DFT results

MS2 gives antifluorite Li2Te a unit-cell edge length a of 6.458 Å. When it is measured, a = 6.517 Å (antifluorite). AM05 predicts that Rb2CO3 (space group P21/c) has a unit-cell edge length a of 5.913 Å, a lattice parameter b of 10.053 Å, a c lattice constant of 7.681 Å and a lattice angle β of 95.28 °. DFT-PBE predicts that EuWO4 (space group No. 88) has a formation enthalpy of -2.65 eV/atom. PET-OMATPES (a learned potential that was trained on r2SCAN), at its own relaxed structure and not DFT's predicts that hexagonal P4O10 (space group R3c) has a volume per atom of 14.5 A^3/atom. As measured, it has a volume of 14.48 Å³/atom (diffraction). r2SCAN+D3 gives magnesite (MgCO3) a volume per atom of 9.2 A^3/atom. As measured, it has a volume of 9.29 Å³/atom (diffraction). r2SCAN+D4 gives cattierite (CoS2) a m_spin(Co) of 1.04 μB. Measurements on CoS2 (Pa-3) find an ordered moment of 0.85 μB (for Co, neutron diffraction). vdW-DF2 gives graphite (C) (space group P63/mmc) a unit-cell edge length a of 2.475 Å and a c lattice constant of 7.046 Å. In experiments on C (P63/mmc), a = 2.461, c = 6.707 Å (graphite α, hexagonal, 293 K). AM05 gives calcite CaCO3 (space group R-3c) a unit-cell edge length a of 5.004 Å and a c lattice constant of 17.070 Å. Experimentally, CaCO3 (R-3c) has a = 4.99, c = 17.002 Å (trigonal). r2SCAN+D4 predicts that orthoferrite TmFeO3 (remark: in its own antiferromagnetic order; 4f moments left out) has a net magnetization of 0.00 μB/atom. DFT-r2SCAN predicts that face-centered cubic Pd has a longitudinal sound speed of 4.71 km/s, a shear-wave speed of 2.21 km/s and a Debye temperature (Θ_D) of 299 K. When Pd (Fm-3m) is measured, the longitudinal speed of sound is 4540 m/s (fcc, 293 K), the transverse speed of sound is 2.005 km/s (cubic, 0 K) and the Debye temperature is 275 K (fcc, 298 K, calorimetric). DFT-HSE06 predicts that Na2Be4(B2O5)(BO3)2 (space group No. 1) has a unit-cell edge length a of 8.821 Å, a lattice parameter b of 12.805 Å, a c lattice constant of 15.224 Å, a lattice angle α of 89.98 °, a lattice angle β of 89.97 ° and a lattice angle γ of 69.79 °. r2SCAN+U predicts that BaSm2CuO5 (space group No. 62) (remark: in its own antiferromagnetic order; 4f moments left out) has a net magnetization of 0.00 μB/atom. DFT-PBEsol predicts that dwornikite (NiSO4·H2O) has a formation enthalpy of -1.21 eV/atom. DFT-PBEsol gives α-BeO a volume per atom of 6.9 A^3/atom. In the lab, BeO (P63mc) shows a volume of 6.90 Å³/atom (diffraction). HSE06+D3 predicts that Bi2CdS4 (space group No. 12) has a volume per atom of 23.3 A^3/atom. PBEsol, harmonic, on the crystal relaxed again in that gives hexagonal MgB2 (remark: without LO-TO splitting) a maximum zone-center phonon frequency (no LO-TO splitting) of 692 cm^-1.